Computed values

Calculations on SrBr₂ (#62) with DFT-PBE yield a lattice constant a of 11.52 Å, a lattice constant b of 4.803 Å and a lattice constant c of 7.868 Å. Measurements on it find a = 11.42, b = 4.3, c = 9.2 Å (diffraction, on the paper's own axes).
With SevenNet-0 (machine-learned potential), we obtain for rutile-type SiO₂ a volume of 8 Å³/atom. In the lab, it shows a volume of 7.79 Å³/atom (diffraction).
Calculations on the (100) surface of BaCdSbF (P4/nmm) (4.6 Å film) with DFT-PBEsol yield a surface energy of 0.5 J/m2.
With MEAM (force field), we obtain for FeNi2 (I4/mmm) a shear modulus (Hill average) of 70.00 GPa, a Young's modulus (Hill average) of 185.7 GPa, an elastic constant C11 of 347.1 GPa, an elastic constant C12 of 78.79 GPa, an elastic constant C13 of 109.3 GPa and an elastic constant C33 of 311.4 GPa.
Calculations on the (110) surface of WGeSi (I4mm) (11.6 Å film) with DFT-PBEsol yield a work function of 4.4 eV.
With rev-vdW-DF2, we obtain for ZrSiO4 (Pmc21) an electron effective mass of 1.47 m_e.
Calculations on a sheet of ordered InSe₀.₅S₀.₅ (#160) (1-layer-thick film) with PBE+D3(BJ) (remark: doubtful) yield an electron affinity of 4.4 eV.
With DFT-PBEsol, we obtain for a (100) film of Co4Pd3 (about 10 Å thick ({211} on the underlying cubic axes), with Ni for the outermost Pd) a mean distance to the nearest neighbour of 2.421 Å, a height between the outermost atoms of 9.555 Å and a distance from a replaced site to the nearest atom of the rest of the film of 2.367 Å.